Formula  Symmetry  System  Method  Remark  Elastic Debye temperature [K]  experiment
Ga2AlN3  Immm  -  DFT-PBEsol  -  812.8  -
KAg2Cl3  Immm  -  DFT-PBEsol  -  147.2  -
dhcp Al  P6₃/mmc  -  MEAM (force field)  -  443.2  Al (Fm-3m): Debye temperature 385 K (calorimetric)
rhombohedral Sc₃InN₄  R3̄m  -  DFT-PBE  -  694.0  -
AgBF4  Cmcm  -  DFT-PBEsol  -  182.7  -
orthorhombic HfZrGe₂  Pmmn  -  MACE-MPA-0 (machine-learned potential)  doubtful  286.9  -
Ga2AlP3  P3m1  -  DFT-PBE  -  455.9  -
bcc Fe  Im3̄m  relaxed from Fmmm  PET-OMat-S (machine-learned potential)  -  464.4  Debye temperature 470 K (compiled low-temperature limit)